Task: estimate the SevenNet-0+D3(BJ) (machine-learned potential) result for cuprite (red copper oxide) (biaxially strained by +2.4% in the (111) plane).
Answer: volume 12.5 Å³/atom
Experimentally, unstrained Cu2O (Pn-3m) has a volume of 12.96 Å³/atom (diffraction).

Task: estimate the rigid-ion Morse (force field) result for ordered Mg0.25Zn0.75O in P3m1 (+2% uniaxial deformation along [0001]).
Answer: volume 11.8 Å³/atom

Q: What does DFT-PBEsol give for ordered Hf0.25Zr0.75S2 in I-42m?
A: The volume is 20.1 Å³/atom.

Q: What does DFT-PBEsol give for In6N3P2As in P3m1?
A: The volume is 20.4 Å³/atom.

Task: estimate the MACE-MPA-0 (machine-learned potential) result for Rh5B4 in P63/mmc.
Answer: volume 10.9 Å³/atom
Measurements on it find a volume of 10.72 Å³/atom (diffraction).

Q: What does DFT-r2SCAN give for lacunar spinel V4GaS8 in F-43m?
A: The volume is 17.6 Å³/atom.
Experiment gives it a volume of 17.34 Å³/atom (diffraction).

Task: estimate the PBE+U result for LiVOF2 in C2/c.
Answer: volume 11.4 Å³/atom

Q: What does PBE+D3(BJ) give for HfSn3S2Se6 in P3m1 (-0.8% biaxial strain in the (0001) plane)?
A: The volume is 24.4 Å³/atom.

Q: What does DFT (LDA) give for HfTi3Si4 in P21/m (P21/m order with 40% unlike pairs)?
A: The volume is 14.8 Å³/atom.

Q: What does DFT (LDA) give for indium monoantimonide in P4/nmm?
A: The volume is 26.1 Å³/atom.
Experiment gives InSb (F-43m) a volume of 34.12 Å³/atom (diffraction).

Task: estimate the GFN1-xTB (tight binding) result for AlB5N6 in P-62m (-4.5% uniaxial deformation along [1-100]).
Answer: volume 10.0 Å³/atom

Task: estimate the DFT-r2SCAN result for Cs2YAgF6 in Fm-3m (biaxially strained by +3% in the (110) plane).
Answer: volume 20.1 Å³/atom

Q: What does DFT-PBE give for MnSb2FeO6 in R3?
A: The volume is 13.1 Å³/atom.

Task: estimate the DFT-PBEsol result for ordered Ga0.5Al0.5P0.875As0.125 in P3m1 (-1% uniaxial deformation along [0001]).
Answer: volume 20.5 Å³/atom

Q: What does PBE+D3(BJ) give for TeO3 in R-3c (at 5 GPa)?
A: The volume is 11.7 Å³/atom.
As measured, TeO3 (R-3c) at ambient pressure has a volume of 11.27 Å³/atom (diffraction).

Q: What does MACE-MPA-0 (machine-learned potential) give for MnCoPtNi in Pmmm (biaxially strained by -2.25% in the (100) plane)?
A: The volume is 12.6 Å³/atom.

Task: estimate the DFT-PBE result for AsAlNP in R3m.
Answer: volume 16.9 Å³/atom

Q: What does PET-OMat-S (machine-learned potential) give for ZrO2 in P42/nmc (+1.5% uniaxial strain along [001])?
A: The volume is 11.7 Å³/atom.
When unstrained ZrO2 (P42/nmc) is measured, the volume is 11.16 Å³/atom (diffraction).

Task: estimate the PET-OMat-S (machine-learned potential) result for InGa4AlSb6 in Cm (biaxially strained by +3% in the (001) plane).
Answer: volume 32.2 Å³/atom

Task: estimate the SevenNet-l3i5+D3(BJ) (machine-learned potential) result for MoSSe in Cm (biaxially strained by +1% in the (100) plane).
Answer: volume 19.0 Å³/atom

Q: What does DFT-PBE give for lanthanum orthotantalate in P-4m2?
A: The volume is 12.7 Å³/atom.
In experiments on LaTaO4 (Cmc21), the volume is 13.63 Å³/atom (diffraction).

Q: What does PET-MAD-S 1.6+D3(BJ) (machine-learned potential) give for CdHgS2 in P-4m2?
A: The volume is 25.4 Å³/atom.

Q: What does PET-OMat-S (machine-learned potential) give for HfZrGe2O8 in I-4 (at 10 GPa)?
A: The volume is 10.2 Å³/atom.

Task: estimate the DFT-PBE result for ordered Hf0.5Zr0.25Ti0.25N in P2/m (biaxially strained by +2% in the (001) plane).
Answer: volume 11.6 Å³/atom